1. TiK2Cl6 [Fm-3m], at the lattice parameters of Rb2TiCl6: HSE calculated lowest direct bandgap 3.540 eV
2. WMoSe2Te2 [P-6m2], +2.25% uniaxial strain along [1-100]: HSE06@PBE calculated lowest direct bandgap 1.065 eV
3. InHF2 [P4/mmm]: HSEsol calculated lowest direct bandgap 3.785 eV
4. ZnSn2MgO4 [P4mm]: PBE0@PBE calculated lowest direct bandgap 2.738 eV
5. GeSc2SeTe3 [Imm2]: DFT-LDA (remark: doubtful: the gap is so narrow that the bands may be crossed or inverted) calculated lowest direct bandgap 0.127 eV
6. TiSSe [P3m1], at the lattice parameters of HfSSe: optB88-vdW calculated lowest direct bandgap 0.311 eV
7. ScBN2 [P3m1]: GGA-PBEsol calculated lowest direct bandgap 2.038 eV
8. PbSe, freestanding sheet, in-plane εxx = εyy = -1.2%: r²SCAN calculated lowest direct bandgap 1.643 eV
9. WSeS [P-6m2]: DFT-LDA calculated lowest direct bandgap 1.507 eV; vs experiment: WSeS (alloy, P63/mmc): optical gap = 1.77 eV (1 layer, micro-photoluminescence peak)
10. ordered Cd0.8Hg0.2Te [Imm2]: HSE06@PBE calculated lowest direct bandgap 1.006 eV; vs experiment: Cd0.8Hg0.2Te (alloy, F-43m): band gap = 1.05 eV (300 K, optical transmission)
11. Ba2HfZrO6 [P4/mmm], +1.5% uniaxial strain along [001]: HSE06@PBE calculated lowest direct bandgap 5.361 eV
12. Sn3ZrS8 [Pm], at the lattice parameters of TiSn3S8: HSE calculated lowest direct bandgap 1.524 eV
13. zinc blende ZnTe: PBE0@PBE calculated lowest direct bandgap 2.612 eV; vs experiment: band gap = 2.26 eV (cubic, 300 K)
14. Ru4CSi3 [R3]: B3PW91 (remark: doubtful: the step to a band edge, which was taken from another method's bands, may not hold here) calculated lowest direct bandgap 1.143 eV
15. ordered MgS0.5Te0.5 [P3m1], biaxial ε∥ = -2%, (0001) plane: GGA-PBEsol calculated lowest direct bandgap 1.375 eV
16. ordered K0.6Na0.4Cl [Immm], uniaxial strain ∥ [010]: -0.5%: HSE06@PBE calculated lowest direct bandgap 6.422 eV
17. Al4PSb2As [Pm]: rSCAN calculated lowest direct bandgap 0.999 eV
18. PtSnSe4, freestanding sheet, in-plane εxx = εyy = +1.5%: GGA-PBEsol calculated lowest direct bandgap 1.218 eV
19. 8H-ZnS [P63mc]: HSE06@PBE calculated lowest direct bandgap 3.342 eV; vs experiment: band gap = 3.83 eV (8H)
20. ZnMg2O3 [P-3m1], uniaxial strain ∥ [0001]: -1.2%: GW (G0W0 from PBE) calculated lowest direct bandgap 4.893 eV
21. PNb2VO10 [Pm]: r²SCAN calculated lowest direct bandgap 1.330 eV
22. CaZn3Se4 [Amm2]: HSE06@PBE calculated lowest direct bandgap 2.169 eV
23. GaIn2Se3 [C2/m], biaxial ε∥ = -3%, (001) plane: HSE06@PBE calculated lowest direct bandgap 2.082 eV
24. Sc3InN4 [C2/m]: PBE0 calculated lowest direct bandgap 2.738 eV
25. BaH2 [Pnma], uniaxial strain ∥ [100]: -1.2%: DFT-LDA calculated lowest direct bandgap 3.032 eV
26. WLiCsO4 [F-43m]: r²SCAN calculated lowest direct bandgap 5.059 eV
27. rhombohedral TiBaO3, uniaxial strain ∥ [0001]: -2%: GW (G0W0 from PBEsol) calculated lowest direct bandgap 4.464 eV; vs experiment: unstrained TiBaO3 (tetragonal, P4mm): smallest direct gap = 3.05 eV (single crystal, 298 K, from k^2 extrapolation, optical absorption edge)
28. SrAl2ZrO6 [I-42m], at 10 GPa: PBE0@PBE calculated lowest direct bandgap 5.439 eV
29. TiRb3F7 [P4/mbm], biaxial ε∥ = +1%, (001) plane: GGA-PBE calculated lowest direct bandgap 3.129 eV
30. Mg3HgS2Se2 [P3m1], biaxial ε∥ = -1%, (11-20) plane: GGA-PBEsol calculated lowest direct bandgap 1.047 eV
31. GeSi5C6 [P31m]: GGA-PBE calculated lowest direct bandgap 2.380 eV
32. Ga4ZnCdO8 [F-43m], uniaxial strain ∥ [110]: +1.2%: HSE06@PBE calculated lowest direct bandgap 3.545 eV